PBE gives N substituting for O (next to 3 Sn) in Sn3SiO8 (R-3) (1 in 16) a lattice constant a of 7.013 Å, a lattice constant c of 8.862 Å, a mean distance from the doped site to its 3 nearest neighbours of 2.053 Å and a change in volume per atom of 0.653 %.
PBE+D3(BJ) gives ordered In₀.₂₅Ga₀.₇₅Se (P2₁/m) a lattice constant a of 6.648 Å, a lattice constant b of 3.828 Å and a lattice constant c of 16.17 Å.
PBEsol predicts that Te-site Sb (Sb_Te) (site 1 of 4) in ordered CdSe₀.₂Te₀.₈ (R3m) (x_Sb = 25%) has a lattice constant a of 4.473 Å, a lattice constant c of 56.88 Å, a mean distance from the doped site to its 4 nearest neighbours of 2.814 Å and a change in volume per atom of -0.749 %.
PBEsol predicts that Co-site Sb (Sb_Co) in Li₂CoCl₄ (lithium cobalt chloride) (Cmmm) (site fraction 1/4) has a lattice constant a of 7.201 Å, a lattice constant b of 10.31 Å, a lattice constant c of 3.552 Å and a mean distance from the doped site to its 6 nearest neighbours of 2.634 Å.
PBE gives Pt-site Zn (Zn_Pt) (site 1 of 3) in intermetallic Co₃Pt₂Al (P2/m) (x_Zn = 25%) a lattice constant a of 5.786 Å, a lattice constant b of 3.733 Å, a lattice constant c of 7.432 Å, a mean distance from the doped site to its 12 nearest neighbours of 2.608 Å and a change in volume per atom of -1.668 %.
PBE gives InGaAl₂P₄ (indium gallium aluminum phosphide) (P4̄2m) a lattice constant a of 5.622 Å and a lattice constant c of 5.600 Å.
PBEsol predicts that La₃Ni₂B₂N₃ (I4/mmm) has a lattice constant a of 3.721 Å, a lattice constant c of 19.81 Å, a density of 7.239 g/cm³, a mean distance to the nearest neighbour of 2.024 Å and a shortest distance between two atoms of 1.445 Å. In the lab, La3Ni2B2N3 (I4/mmm) shows a = 3.729, c = 20.562 Å (diffraction) and a density of 6.942 g/cm³ (tetragonal, calculated from X-ray cell).
PBE+D3(BJ) predicts that InGaS2 (P-3m1) (under +0.75% of biaxial strain in the (0001) plane) has a lattice constant a of 3.751 Å and a lattice constant c of 15.79 Å.
PBE gives Li-site Cd (Cd_Li) in NaLiN₂O₆ (R3̄) (site fraction 1/4) a lattice constant a of 4.973 Å, a lattice constant c of 16.70 Å, a mean distance from the doped site to its 6 nearest neighbours of 2.348 Å and a change in volume per atom of 4.207 %.
PBEsol gives Mn2V2O7 (C2/m) a lattice constant a of 6.240 Å, a lattice constant b of 8.634 Å and a lattice constant c of 5.009 Å. Experimentally, Mn2V2O7 (C2/m) has a = 6.713, b = 8.725, c = 4.969 Å (beta, monoclinic, diffraction, on the paper's own axes).
PBEsol gives PtBiSb (platinum bismuth antimonide) (R3) a lattice constant a of 9.314 Å and a lattice constant c of 11.44 Å.
PBEsol gives B substituting for N in Hf3CN2 (P-3m1) (5.56% B) a lattice constant a of 3.215 Å, a lattice constant c of 7.857 Å, a mean distance from the doped site to its 6 nearest neighbours of 2.279 Å and a change in volume per atom of 0.709 %.
PBEsol gives purple plague (Al2Au) (Fm-3m) a lattice constant a of 6.002 Å, a density of 7.710 g/cm³, a mean distance to the nearest neighbour of 2.599 Å and a shortest distance between two atoms of 2.599 Å. Measurements on it find a = 5.995 Å (C1) and a density of 7.71 g/cm³ (fcc, X-ray density from lattice constant).
rev-vdW-DF2 predicts that N substituting for C in rhombohedral graphite (C) (R-3m) (under -0.75% of biaxial strain in the (0001) plane, 1 in 32) has a lattice constant a of 2.447 Å, a lattice constant c of 9.882 Å, a mean distance from the doped site to its 3 nearest neighbours of 1.403 Å and a change in volume per atom of -0.215 %.
PBE+D3(BJ) gives NbSeTe (P3m1) a lattice constant a of 3.515 Å and a lattice constant c of 25.51 Å.
PBEsol predicts that Cd4Se3Te (Cm) has a lattice constant a of 16.18 Å, a lattice constant b of 4.382 Å and a lattice constant c of 7.575 Å.